Computed values

| crystal | symmetry | case | method | remark | computed E_gap [eV] | measured |
|---|---|---|---|---|---|---|
| Sc3Hf2NbIr6 | Cmmm | - | r2SCAN | - | 0.00 | - |
| C14H10P4 | P-1 | - | HSE06+D3(BJ) | - | 2.77 | - |
| B5AlN4As2 | R3 | on the lattice of B5AlN4P2 | HSE06 | - | 2.79 | - |
| BaAuAlF6 | P312, no. 149 | under an applied pressure of 1.5 GPa | evGW0@r²SCAN | - | 5.29 | - |
| Sc6CoNi | Cmmm, no. 65 | - | BEEF-vdW | - | 0.00 | - |
| Li2CuTaSe2S2 | Fmm2, no. 42 | - | r²SCAN0 | - | 2.88 | - |
| UCo2Si2 | Fmmm | - | PBEsol | - | 0.00 | - |
| C14H4Te12 | P-1, no. 2 | - | r²SCAN+rVV10 | - | 0.33 | - |
| VW3O8 | Pmmn | - | HSE06 | - | 0.00 | - |
| titanium dioxide | P63/mmc, no. 194 | - | DD-PBE0 | - | 6.37 | TiO2 (phase not stated): band gap 3.0 eV (bulk) |
| CoAl2SO8 | Cmmm, no. 65 | - | r2SCAN | - | 0.21 | - |
| rock-salt cadmium oxide | - | ε_biax = -2% in the (001) plane | PBEsol | - | 0.00 | unstrained CdO (Fm-3m): optical gap 2.5 eV |
| Mn2Ga3 | P-3m1, no. 164 | - | MS2 | - | 0.00 | - |
| SrMnSeO6 | P312 | on the lattice of SrMnSO6 | PBEsol+DMFT | - | 2.47 | - |
| Al2B6N5P3 | P3m1, no. 156 | +2% strain along [1-100], no Poisson relaxation | r²SCAN0 | - | 1.87 | - |
| ordered In1.5Al0.5NSb | Cm, no. 8 | - | r2SCAN | - | 0.00 | - |
| ordered PbSnS0.5Te1.5 | P4/mmm, no. 123 | - | WC | - | 0.00 | - |
| orthorhombic AgCNS | Pnnm, no. 58 | uniaxial strain ∥ [001]: +1% | HSE06 | - | 3.59 | AgCNS (C2/c): band gap 3.4 eV (powder, nanostructure, diffuse reflectance) |
| C14H12N2O4 | P-1, no. 2 | ε_biax = +0.8% in the (001) plane | HSE06+D3 | - | 4.18 | - |
| Nb3W2Mo3 | Immm, no. 71 | (001) biaxial strain, ε_∥ = +2%, ε_⊥ = 0 | HSE06 | - | 0.00 | - |
| ScGa2Al2 | I4/mmm, no. 139 | - | revTPSS | - | 0.00 | - |
| TiWMo2Si2Ge6 | Imm2, no. 44 | - | v2-sregTM | - | 0.00 | - |
| bismuth sulfide | P-421c, no. 114 | - | sX-LDA | - | 1.52 | Bi2S3 (Pnma): band gap 1.3 eV (direct) |
| GaB2NSb2 | P3m1, no. 156 | - | HSE06 | - | 0.00 | - |
| ordered PbS0.25Se0.5Te0.25 | I-4m2, no. 119 | - | LDA | - | 0.18 | - |
| Ca4ZnCu5Sn2 | Amm2, no. 38 | - | MS-PBEl | - | 0.00 | - |
| CdGa4As4Se | Cm | - | B3LYP | - | 1.34 | - |
| Mg2Y3 | P4/mmm, no. 123 | - | LDA | - | 0.00 | - |
| C6HF5O | Cc, no. 9 | uniaxial strain ∥ [100]: -2% | HSE06+D3(BJ) | doubtful: the cell isn't fully relaxed | 4.33 | - |
| C5H5FBrN | P21/m, no. 11 | - | rVV10 | - | 2.29 | - |
| Co3Pt2 | P-3m1 | +0.75% biaxial strain in the (0001) plane | PBEsol | - | 0.00 | - |
| Zn3P2O8 | P-1 | -1.5% uniaxial strain along [010] | evGW0@PBEsol | - | 6.20 | - |